Simulation summary

HSE06 gives gold calcium antimonide (AuCaSb) (No. 216) an atomic volume of 26 Å³/atom. As measured, AuCaSb (P63/mmc) has a volume of 23.85 Å³/atom (diffraction).
BEEF-vdW gives ordered CdS0.5Te0.5 (No. 156) an atomic volume of 32 Å³/atom.
PBEsol gives CdO (cadmium monoxide) (No. 160) an atomic volume of 16 Å³/atom. Experiment gives CdO (Fm-3m) a volume of 12.94 Å³/atom (diffraction).
r2SCAN gives Ga3AlSb3N (No. 25) an atomic volume of 23 Å³/atom.
PBEsol gives cubic gallium mononitride (at 6 GPa) an atomic volume of 11 Å³/atom. Experimentally, GaN (P63mc) at ambient pressure has a volume of 11.52 Å³/atom (diffraction).
optB88-vdW gives ordered Ge0.75Si0.25 (No. 156) an atomic volume of 23 Å³/atom.
PBEsol predicts that magnesium molybdenum sulfide (MgMo2S4) (No. 227) has an atomic volume of 19 Å³/atom.
r²SCAN+D3(BJ) gives RbNa2P (Fm-3m) an atomic volume of 24 Å³/atom.
r²SCAN+D3(BJ) gives AlB2N2P (P3m1) an atomic volume of 10 Å³/atom.
HSE12 predicts that WC-type niobium(III) nitride has an atomic volume of 11 Å³/atom. Measurements on it find a volume of 10.44 Å³/atom (diffraction).
PBEsol gives scandium indium gallium nitride (Sc2In2GaN5) (No. 166) an atomic volume of 11 Å³/atom.
PBEsol gives cadmium mercury zinc sulfide (Cd3Hg2Zn3S8) (No. 156) (at 1.5 GPa) an atomic volume of 22 Å³/atom.
PBEsol+D3(BJ) predicts that sodium rubidium bismuth telluride (NaRbBi2Te4) (No. 5) has an atomic volume of 33 Å³/atom.
LDA gives molybdenum nickel silicide (MoNi2Si3) (No. 160) an atomic volume of 13 Å³/atom.
PET-OMat-S (machine-learned potential) gives TiTaWMo intermetallic (No. 35) an atomic volume of 17 Å³/atom.
r²SCAN+rVV10 predicts that HfZr4S3Se7 (No. 156) (+3% uniaxial strain along [11-20]) has an atomic volume of 25 Å³/atom.